Computed values

According to LDA, SSe₃TiW in P3m1 (+3% biaxial strain parallel to (0001)) has a volume per atom of 20.3 A^3/atom.
According to PBE, N₂TaW in P3m1 has a volume per atom of 12.6 A^3/atom.
According to LDA, WC-type CCr has a volume per atom of 7.9 A^3/atom.
At the PET-OMat-S+D3(BJ) (machine-learned potential) level, AlAuSe₂ in Pmn2₁ (+2.4% [100] uniaxial strain) shows a volume per atom of 23.2 A^3/atom.
According to PET-OMat-S+D3(BJ) (machine-learned potential), S₇SeW₄ in P3m1 (+1.6% biaxial strain parallel to (0001)) has a volume per atom of 18.4 A^3/atom.
According to PBEsol, Al₇Co in Pmmm (+0.5% biaxial strain parallel to (001)) has a volume per atom of 14.8 A^3/atom.
According to PBE, HfAlC2 in R-3m (-1% biaxial strain in the (0001) plane) has a volume per atom of 11.2 A^3/atom.
According to PBEsol, CaF₃Hg in R3c has a volume per atom of 16.4 A^3/atom.
As measured, In (I4/mmm) has a volume of 26.14 Å³/atom (diffraction). According to r2SCAN+rVV10, fcc In has a volume per atom of 25.7 A^3/atom.
At the CHGNet 0.3.0 (machine-learned potential) level, GeSb₂Te₄ in I4̄m2 shows a volume per atom of 32.4 A^3/atom.
According to MACE-MPA-0 (machine-learned potential), O₈SiSnZn₄ in I4̄ has a volume per atom of 12.9 A^3/atom.
In the lab, Ta (Im-3m) shows a volume of 18.01 Å³/atom (diffraction). At the r²SCAN level, Ta in Im3̄m shows a volume per atom of 18.1 A^3/atom.
Experimentally, unstrained CSi (24-layer polytype, R3m) has a volume of 10.37 Å³/atom (diffraction). At the LDA level, 24R-CSi (+2.4% biaxial strain parallel to (0001)) shows a volume per atom of 10.7 A^3/atom.
According to PBEsol, BGaN₃Y in Cm has a volume per atom of 10.9 A^3/atom.
As measured, Co (Fm-3m) has a volume of 11.13 Å³/atom (diffraction). At the PBEsol level, fcc Co shows a volume per atom of 10.5 A^3/atom.
According to MACE-MPA-0+D3(BJ) (machine-learned potential), Al₂B₃N₄P in Imm2 has a volume per atom of 8.7 A^3/atom.
At the MACE-MPA-0 (machine-learned potential) level, WMo2GeSi5 in Cm shows a volume per atom of 13.8 A^3/atom.
According to LDA, CdPbSeTe in R3m (+0.8% [0001] uniaxial strain) has a volume per atom of 26.9 A^3/atom.
At the r²SCAN level, AsBiGa₂ in P4̄m2 shows a volume per atom of 22.6 A^3/atom.
In the lab, BiPd (P63/mmc) shows a volume of 22.04 Å³/atom (diffraction). At the CHGNet 0.3.0 (machine-learned potential) level, BiPd in P63/mmc shows a volume per atom of 23.2 A^3/atom.
At the LAK level, Cr₂MoN₄W in Cm (+2.4% biaxial strain parallel to (100)) shows a volume per atom of 9.8 A^3/atom.
At the PET-MAD-S 1.6 (machine-learned potential) level, In₂N₅Sc₂Y in R3m (+2% biaxial strain parallel to (0001)) shows a volume per atom of 12.8 A^3/atom.
According to MACE-MPA-0 (machine-learned potential), KNaNbO₆Ta in Pmmm (-2.4% biaxial strain parallel to (100)) has a volume per atom of 12.5 A^3/atom.
According to optB88-vdW, C₂GeSi in P6̄m2 (at 6 GPa) has a volume per atom of 13.7 A^3/atom.